First-principles data

In4AgNi5CoPd (space group Pmm2) by DFT-PBE (remark: doubtful: the cell and its end members may not have kept one structure) → energy of mixing from PdNi6AgIn4 and PdCo6AgIn4 in the Pmm2 structure 9.243 meV/atom
PbMgSeTe (11-20) (space group R3m), d_slab = 8.5 Å by HSE06@PBE → calculated band gap 2.13 eV
gray antimony (Sb), (11-20) surface, d_slab = 4.4 Å by DFT-PBE → mean distance to the nearest neighbour 2.891 Å, distance between the film's outermost nuclei 1.815 Å, shortest distance between two atoms 2.891 Å
ordered W0.5Mo0.5S1.75Te0.25 (space group P3m1), neutral S monovacancy (site 1 of 7), calculated in a cell of 36 atoms by r2SCAN+D3(BJ) → mean outward shift of the defect site's first shell of neighbours 0.005 Å, largest shift of a host atom 0.095 Å
RbSO2F (space group P2_1/m) by DFT-PBEsol → volume 19.1 Å³/atom [measured: volume = 19.16 Å³/atom (diffraction)]
AlCuAg (100) (space group I4mm), d_slab = 11.0 Å by DFT-r2SCAN (remark: doubtful) → density of states within about 0.2 eV of the Fermi level 0.277 states/eV per atom
TiSiO4 (010) (space group Pmc2_1), d_slab = 15.3 Å by DFT-HSE06 → calculated smallest direct gap 4.717 eV
4H-SiC (space group P63mc), (10-10) surface, 10.7 Å film, hydrogen-capped by DFT-r2SCAN → electron affinity 2.20 eV
PtPd2Bi3 (space group R-3c), (11-20) surface, 7.4 Å film by DFT-PBE (remark: doubtful: it includes the strain energy of another functional's geometry) → surface energy 0.69 J/m2
MoCoSi (space group F-43m), Al substituting for Si, 25% Al by BLYP → net spin moment of the cell 1.359 μB, largest spin moment on one atom 0.256 μB
ordered In0.8Ga0.2Sb (11-20) (space group R3m), d_slab = 4.6 Å by DFT-PBEsol → electron affinity 3.80 eV
InGaAs2 (space group P3m1), (11-20) surface, 6.3 Å film by PBE+D3(BJ) → electron affinity 4.20 eV
Ga2AlIn2ScN6 (space group Cm) by DFT-PBE → formation energy -0.55 eV/atom
ordered Mo0.5W0.5N (space group P-6m2), neutral N monovacancy (next to 6 Mo), 32-atom supercell, referenced to the pure elements by PET-MAD-S 1.6 (machine-learned potential) → formation energy 1.10 eV
Mg6Sb2PAs (space group C2/m) by PET-OMat-S (machine-learned potential) → shear modulus (Hill average) 23.36 GPa, Young's modulus (Hill average) 59.46 GPa, highest zone-centre vibration of the computed cell 324.0 cm⁻¹
W3Ta2C2N3 (space group P3m1) by r2SCAN+rVV10 → density of states within about 0.4 eV of the Fermi level 0.161 states/eV per atom